First-principles data

[DFT-HSE06] hexagonal Ga2S3, Rh-for-Ga substitution (Rh_Ga) (site 2 of 2), 1 in 12: calculated widest gap near the Fermi level = 1.909 eV, calculated gap between filled and empty levels = 1.909 eV; vs measured: undoped Ga2S3 (monoclinic, Cc): band gap = 3.05 eV (single crystal, 300 K, thermoreflectance)
[DFT-HSE06] Mg7NiO8 (space group #123), neutral vacancy on the O sublattice (V_O) (site 3 of 4), 32-atom cell (remark: doubtful): calculated widest gap near the Fermi level = 1.257 eV
[DFT-PBEsol] WSiO4 (space group #119): density = 7.125 g/cm³, mean distance to the nearest neighbour = 1.816 Å, mean distance from W to its 6 nearest neighbours = 1.995 Å, mean distance from Si to its 6 nearest neighbours = 1.818 Å
[DFT-r2SCAN] MoCoNi2Si5 (space group Imm2), (010) surface, 5.7 Å film: work function = 4.73 eV
[DFT-r2SCAN] Zr2TiPdNi3P4 (space group Pm): mean distance from Zr to its 11 nearest neighbours = 2.770 Å, mean distance from Ti to its 11 nearest neighbours = 2.743 Å
[SevenNet-l3i5 (machine-learned potential)] MnFe2Ni9 (space group #65): energy of formation = -0.09 eV/atom
[DFT-r2SCAN] Li4UO5 (space group #87), (110) facet, 14.2 Å film: ionization energy = 5.67 eV
[DFT-PBEsol] NaTi2TaO6 (space group R-3): energy of formation = -2.75 eV/atom
[DFT-r2SCAN] Ca2MgCu3As4 (space group #115), Ni-for-Cu substitution (Ni_Cu) (4-fold site), 1 in 12: density of states within about 0.4 eV of the Fermi level = 0.202 states/eV per atom
[DFT-r2SCAN] Zr2CuGe4 (space group Cmcm), Al substituting for Ge (site 2 of 4), 6.25% Al: lattice constant a = 3.807 Å, lattice constant b = 33.35 Å, lattice constant c = 3.798 Å, mean distance from the doped site to its 6 nearest neighbours = 2.689 Å, change in volume per atom = -0.027 %
[MACE-MPA-0+D3(BJ) (machine-learned potential)] Ba2GeO2S2 (space group #11), (010) facet, 15.3 Å film: surface energy = 0.65 J/m2
[DFT-HSE06] InAl5P3Sb3 (space group #156), neutral vacancy on the P sublattice (V_P) (site 1 of 3), 48-atom cell (remark: doubtful): net spin moment of the cell = 0.500 μB, largest spin moment on one atom = 0.065 μB
[DFT-PBEsol] Mo2AlC (space group #160), B-for-C substitution (B_C), 14.3% B: density of states within about 0.4 eV of the Fermi level = 0.553 states/eV per atom
[SevenNet-l3i5 (machine-learned potential)] InGa3N2As2 (space group #35), O-for-N substitution (O_N), 1 in 8: substitution energy = -2.53 eV
[MS-B86bl] Ca2LaTaN4 (space group Pmn21), neutral La vacancy, 32-atom cell: net spin moment of the cell = 3 μB, largest spin moment on one atom = 0.442 μB
[DFT-HSE06] Ti2GeN (space group #166) (remark: doubtful: it includes the strain energy of another functional's geometry): energy of formation = -1.18 eV/atom